Calculated properties

Q: What does HSE06+D3(BJ) give for MgTl2S4 [R-3m]?
A: The calculated smallest direct gap is 1.379 eV and the hole mass (harmonic mean over directions) is 2.057 m_e.

Task: estimate the rev-vdW-DF2 result for wurtzite SiC (under +1.5% shear between [1-100] and [11-20]).
Answer: calculated smallest direct gap 3.916 eV
Experiment gives unstrained SiC (cubic, F-43m) a smallest direct gap of 6.0 eV (300 K).

Q: What does HSE06 give for β-Si3N4 [P63/m] (ε = +2% along [0001], all other strain components zero)?
A: The calculated smallest direct gap is 5.722 eV.
In experiments on unstrained Si3N4 (γ, spinel, Fd-3m), the band gap is 5.05 eV.

Task: estimate the HISS+SOC result for ZnCs4P2 [R-3m] (biaxially strained by +1.6% in the (0001) plane).
Answer: calculated smallest direct gap 1.883 eV

Task: estimate the rVV10 result for B2BrI5 [Pm].
Answer: calculated smallest direct gap 2.563 eV

Q: What does HSE06 give for Ag2SrBaAs2 [P-3m1]?
A: The calculated smallest direct gap is 0.518 eV.

Q: What does PBEsol+D3 give for tetragonal rutile SnO2 (biaxially strained by +1.2% in the (110) plane)?
A: The calculated smallest direct gap is 0.861 eV.
Experimentally, unstrained SnO2 (tetragonal, P42/mnm) has a band gap of 3.6 eV.

Task: estimate the HSE06 result for In2ScN3 [P3m1] (biaxially strained by +1% in the (0001) plane).
Answer: calculated smallest direct gap 1.609 eV

Q: What does MS0 give for MgGeO3 [R32]?
A: The calculated smallest direct gap is 3.756 eV.
In the lab, MgGeO3 (Pbca) shows an optical gap of 5.68 eV (polycrystal, 295 K, diffuse reflectance).

Task: estimate the HSE06 result for calcite CaCO3 ((10-10) plane strained biaxially by +2.25%, remaining dimensions unchanged).
Answer: calculated smallest direct gap 7.197 eV

Q: What does HSE06 give for Ca2Si3GeO10 [P-1]?
A: The calculated smallest direct gap is 6.444 eV.

Task: estimate the HISS+SOC result for Al4NAs2Bi [I-4].
Answer: calculated smallest direct gap 0.456 eV

Q: What does GW (G₀W₀@PBEsol) give for rock salt BaSe [Fm-3m]?
A: The calculated smallest direct gap is 3.297 eV.
Experimentally, it has a smallest direct gap of 3.66 eV (NaCl type, single crystal, 2 K, direct gap at X point).

Q: What does TPSSh give for rutile GeO2 [P42/mnm] ((110) plane strained biaxially by -2.25%, remaining dimensions unchanged)?
A: The calculated smallest direct gap is 3.730 eV.
Measurements on unstrained GeO2 (rutile, P42/mnm) find an optical gap of 5.35 eV (direct-allowed transition).

Task: estimate the HSE06 result for AlGa2NP2 [Imm2] (at a pressure of 4 GPa).
Answer: calculated smallest direct gap 1.254 eV

Task: estimate the HSE06 result for Na2KAs [Fm-3m].
Answer: calculated smallest direct gap 1.219 eV, hole mass (harmonic mean over directions) 0.286 m_e, shear modulus (Hill average) 14.59 GPa, Young's modulus (Hill average) 36.42 GPa, elastic constant C11 40.22 GPa and elastic constant C12 15.96 GPa